First-principles data

Q: What does r2SCAN give for orthorhombic SrInN (#63) (no spin)?
A: The ρ is 5.96 g/cc, the cohesive energy per atom is 3.63 eV per atom and the Fermi-level density of states is 0.041 per eV per atom.

Task: estimate the r2SCAN result for triclinic Cu2TiO5 (#1).
Answer: net magnetic moment μ 0.00 μ_B/atom

Task: estimate the HSE06 result for orthorhombic Be3Zn3P4 (#25).
Answer: calculated minimum direct energy gap 1.86 eV

Task: estimate the r2SCAN result for cubic Mn3TiN3 (#221).
Answer: ΔEf -0.91 eV per atom

Q: What does r2SCAN give for CrB-type vanadium monoboride?
A: The average volume per atom is 9.0 Å^3/atom.
As measured, it has a volume of 9.43 Å³/atom (diffraction).

Q: What does HSE06+D3 give for BaSbS2F (Pnma)?
A: The calculated bandgap is 1.01 eV.

Q: What does r2SCAN+DMFT at 600 K with a fixed double counting give for tetragonal HfFeGaH (#129) (double counting: fixed, bands: r2scan, kelvin: 600)?
A: The magnetic-ion share of the DMFT DOS at the gap edge where that share is smaller (0 if gapless or if a wide band sets the gap) is 0.00 %.

Task: estimate the r2SCAN result for Sr2AgCdSnBi (P3m1).
Answer: calculated bandgap 0.00 eV

Q: What does r2SCAN give for monoclinic TiRuO4 (#14)?
A: The calculated bandgap is 0.29 eV.

Q: What does r2SCAN+U give for AgCuMn2Cr2O8 (Imm2)?
A: The shear modulus μ is 52 GPa and the elastic modulus is 142 GPa.

Task: estimate the r2SCAN result for cubic Co2Zn3 (#213).
Answer: bulk modulus B0 142 GPa

Q: What does r2SCAN give for rhombohedral Si2OF6 (#148)?
A: The net magnetic moment μ is 0.00 μ_B/atom.

Task: estimate the r2SCAN result for monoclinic InAlO (#6).
Answer: average volume per atom 16.1 Å^3/atom

Q: What does r2SCAN give for orthorhombic Mn5Ir3 (#55)?
A: The largest site-resolved magnetic moment is 3.64 μ_B, the saturation magnetisation μ_0M_s is 0.38 T, the unsigned degree of spin polarisation at EF is 34 % and the magnetic energy difference ΔE = E_other − EFM (lowest-energy other order) is -320 meV per magnetic atom.

Task: estimate the r2SCAN+rVV10 result for BeSO4 (I-4).
Answer: average volume per atom 11.3 Å^3/atom
Measurements on it find a volume of 11.59 Å³/atom (diffraction).

Q: What does r2SCAN give for monoclinic NaCaCrVO4 (#10)?
A: The shear modulus μ is 93 GPa and the elastic modulus is 230 GPa.

Task: estimate the r2SCAN result for triclinic Sc3O5 (#1).
Answer: calculated minimum direct energy gap 0.55 eV

Task: estimate the r2SCAN result for Sc2Br3 (C2/m).
Answer: calculated bandgap 0.69 eV

Task: estimate the r2SCAN result for cubic SrCaO2 (#227).
Answer: calculated bandgap 3.80 eV

Task: estimate the r2SCAN result for BaV4TlAs4 (P4/mmm).
Answer: calculated bandgap 0.00 eV

Q: What does r2SCAN+DMFT at 600 K with a fixed double counting, paramagnetic give for SrCuTiS3 (Cmcm) (double counting: fixed, bands: r2scan, kelvin: 600)?
A: The largest long-time local moment (z component, paramagnetic DMFT) is 0.96 μ_B and the largest DMFT instantaneous local moment m_inst along the spin quantisation axis is 1.55 μ_B.

Task: estimate the r2SCAN+U result for orthorhombic BaCu2O3 (#62).
Answer: magnetic energy difference ΔE = E_other − EFM (lowest-energy other order) -50 meV per magnetic atom

Task: estimate the r2SCAN+rVV10 result for trigonal NiSnSb2S6 (#162).
Answer: average volume per atom 22.0 Å^3/atom

Task: estimate the r2SCAN result for Pd3Si (I4/mcm).
Answer: average volume per atom 14.3 Å^3/atom